| Compound | Symmetry | System | Functional | Remark | Result | experimental value |
|---|---|---|---|---|---|---|
| AgAlTe2 (silver aluminum telluride) | I-42d | Li at the Ag position (Li(Ag)), on 1 of 8 sublattice sites | DD-r²SCANH | - | theoretical widest gap near the Fermi level 2.523 eV; theoretical gap between filled and empty levels 2.523 eV | undoped AgAlTe2 (I-42d): band gap 2.3 eV |
| Hf2TiSiO8 | I-4m2 | Al substituting for Si, 1 in 4 | r²SCAN+D3(BJ)-ATM | - | theoretical widest gap near the Fermi level 4.120 eV; theoretical gap between filled and empty levels 0.029 eV | - |
| InGaAl2N4 | C2/m | neutral Ga-on-In antisite (Ga(In)), supercell size: 32 atoms | r2SCAN meta-GGA | - | theoretical widest gap near the Fermi level 2.626 eV; theoretical gap between filled and empty levels 2.626 eV | - |
| SrZrO3 (strontium zirconate) | C2/m | neutral vacant Zr site (Va(Zr)), supercell size: 40 atoms | DSH | doubtful | theoretical widest gap near the Fermi level 2.424 eV | - |
| rock-salt lead selenide | Fm-3m | Na at the Pb position (Na(Pb)), on 1 of 16 sublattice sites | HSE06 hybrid DFT | - | theoretical widest gap near the Fermi level 0.666 eV; theoretical gap between filled and empty levels 0.000 eV | undoped PbSe (cubic, Fm-3m): band gap 0.28 eV (298 K) |
| Cs2CuAuCl6 | I4/mmm | Se at the Cl position (Se(Cl)) (next to 1 Au), on 1 of 18 sublattice sites | HSE06 hybrid DFT | - | theoretical widest gap near the Fermi level 1.978 eV; net spin moment of the cell 1 μB; largest spin moment on one atom 0.576 μB | - |
| BaPdTe | P63/mmc | neutral Pd vacancy, 24-atom cell | r2SCAN meta-GGA | - | theoretical widest gap near the Fermi level 0.435 eV; theoretical gap between filled and empty levels 0.435 eV | - |
| Ge2Bi2STe4 | R3m | - | DD-r²SCANH | - | theoretical widest gap near the Fermi level 0.856 eV; theoretical gap between filled and empty levels 0.856 eV | - |